Calculations on monoclinic Sr₁₆CuZr₇O₃₂ (P2/m) with r²SCAN0 yield a volume of 14.9 Å³/atom. With r²SCAN, we obtain for KNiAlH6 (Imma) a volume of 9.6 Å³/atom. With r²SCAN, we obtain for AlB2-type ScZn₂ a volume of 17.1 Å³/atom. With r²SCAN, we obtain for PaCr4C4 (I4/m) a volume of 11.0 Å³/atom. Calculations on tetragonal ordered Ba₀.₈₇₅Sr₀.₁₂₅TiO₃ (I4mm) with r²SCAN+rVV10 yield a volume of 12.7 Å³/atom. In experiments on CaAl2O4 (P21/c), the volume is 12.73 Å³/atom (diffraction). With r²SCAN, we obtain for CaAl2O4 (P21/c) a volume of 12.5 Å³/atom. Calculations on monoclinic Al₃VO₆ (P2/c) with r²SCAN+U yield a volume of 8.9 Å³/atom. With r²SCAN, we obtain for monoclinic Co₃NiPd₂ (Pm) a volume of 12.3 Å³/atom.